DFT results

compound & space group & system & theory & result & lab value \\
\hline
BaAl4 & I4/mmm & ε_biaxial = +1.5%, strain plane (001) & LDA & cell length a 4.544 Å; unit cell dimension c 11.08 Å & unstrained BaAl4 (body-centred tetragonal BaAl4 type, I4/mmm): a = 4.566, c = 11.278 Å \\
HfSSe & P3m1 & sheet, 4 layers & PBE+D3(BJ) & cleavage energy Ecl 0.4 J/m2 & - \\
PdIr (10-11) surface & R-3m & 4.7 Å thin film & RPBE & work function φ 4.8 eV & - \\
Ti2Ni2GeSi & Pmn21 & - & revPBE & DOS within ~0.4 eV of EF 0.528 states/eV per atom & - \\
MgZn3O4 & P3m1 & aluminum dopant on a zinc site (Al_Zn) (site 3 of 6), Al doping level: 5.56% & PBE & cell length a 3.292 Å; unit cell dimension c 21.04 Å; mean dopant-site bond length (CN = 4) 1.812 Å; change in cell volume per atom -0.032 % & - \\
Ge3Sn & P21/m & (010) surface, 8.2 Å film, hydrogen-capped & PBEsol & E_vac − E_VBM 4.7 eV & - \\
β-GaSe & P63/mmc & neutral interstitial copper atom (Cu_i), 32-atom simulation cell, Ga-rich chemical potentials & PBE+D3(BJ) & defect formation enthalpy ΔHf 2.0 eV & - \\
SiO2 & I-4 & - & Tersoff (force field) & mean atomic volume 17 A^3/atom & SiO2 (P3121): volume 12.56 Å³/atom (diffraction) \\